DFT results

crystal, symmetry, case, observed, method, remark, result
ordered Mg0.5Cd0.5S, Pmmn, "P_S (next to 4 Cd and 2 Mg), 1 in 16", -, DFT-LDA, -, calculated largest gap near EF 0.594 eV; calculated highest occupied to lowest unoccupied eigenvalue gap 0.000 eV
β-Y2Si2O7, C2/m, "Fe substituting for Si, 1 in 6", -, DD-r2SCANH, -, calculated largest gap near EF 3.689 eV; calculated highest occupied to lowest unoccupied eigenvalue gap 3.689 eV; total spin moment ms of the cell 4 μ_B; maximum spin magnetic moment on a single atom 3.477 μ_B
Pb2CdSeTe2, P-3m1, "Sb_Te, 1 in 8", -, HSE, -, calculated largest gap near EF 0.424 eV; calculated highest occupied to lowest unoccupied eigenvalue gap 0.000 eV
zinc tantalate, P42/mnm, -, ZnTa2O6 (Pbcn): band gap 4.36 eV, DD-PBE0, -, calculated largest gap near EF 4.492 eV; calculated highest occupied to lowest unoccupied eigenvalue gap 4.492 eV
M'-yttrium tantalate, -, "Sc_Y, 1 in 4", "YTaO4 (P2/c): optical gap 5.1 eV (at an unstated temperature, from absorption and luminescence, on a powder)", HSE, -, calculated largest gap near EF 5.920 eV; calculated highest occupied to lowest unoccupied eigenvalue gap 5.920 eV
silver(I) chloride, R3m, "S_Cl (site 2 of 3), 1 in 12", undoped AgCl (phase not stated): band gap 3.2 eV (50 K), HSE, "doubtful: a hybrid seldom loses a moment, so this one has probably kept a false state from its start", calculated largest gap near EF 2.223 eV; calculated highest occupied to lowest unoccupied eigenvalue gap 0.000 eV; total spin moment ms of the cell 0.000 μ_B; maximum spin magnetic moment on a single atom 0.000 μ_B
ordered K1.5Na0.5PO3F, P-3m1, "neutral Na_K (20-fold site), 28-atom cell", -, HSE, -, calculated largest gap near EF 6.381 eV; calculated highest occupied to lowest unoccupied eigenvalue gap 6.381 eV
CdHg3Zn2S6, P3m1, -, -, HISS, -, calculated largest gap near EF 1.621 eV; calculated highest occupied to lowest unoccupied eigenvalue gap 1.621 eV
wurtzite-derived Mg2PN3, -, "Pb_P, 1 in 8", "undoped Mg2PN3 (Cmc21): band gap 5.0 eV (powder, diffuse reflectance)", HSE, -, calculated largest gap near EF 3.951 eV; calculated highest occupied to lowest unoccupied eigenvalue gap 0.000 eV
GaAl6N7, Imm2, "C substituting for N (site 1 of 4), 7.14% C", -, WC, -, calculated largest gap near EF 1.887 eV; calculated highest occupied to lowest unoccupied eigenvalue gap 0.089 eV
Cd2Zn5Te7, R3m, -, -, vdW-DF3-opt2, -, calculated largest gap near EF 0.708 eV; calculated highest occupied to lowest unoccupied eigenvalue gap 0.708 eV
strontium tungstate, C2/c, "Bi_W, 1 in 4", -, DD-r2SCANH, -, calculated largest gap near EF 2.942 eV; calculated highest occupied to lowest unoccupied eigenvalue gap 0.200 eV; total spin moment ms of the cell 1 μ_B; maximum spin magnetic moment on a single atom 0.419 μ_B
ordered Mg0.25Cd0.75S0.375Se0.625, Cm, "Au_Mg (site 1 of 2), 1 in 4", -, GGA-PBEsol, "doubtful: the moment doesn't fit the electron count, so bands are partly filled on this k-mesh", calculated largest gap near EF 0.604 eV; calculated highest occupied to lowest unoccupied eigenvalue gap 0.000 eV
Sn3GeSi2, Cm, "Pb_Sn (site 2 of 6), 1 in 18", -, r2SCANh+SOC, -, calculated largest gap near EF 0.519 eV; calculated highest occupied to lowest unoccupied eigenvalue gap 0.519 eV
Hf2ZrS4Se2, P1, "Ti_Zr, 1 in 4", -, HSE06+D3(BJ), -, calculated largest gap near EF 1.126 eV; calculated highest occupied to lowest unoccupied eigenvalue gap 1.126 eV
Cd2Zn5S6Te, R3m, -, -, PBE0, -, calculated largest gap near EF 1.738 eV; calculated highest occupied to lowest unoccupied eigenvalue gap 1.738 eV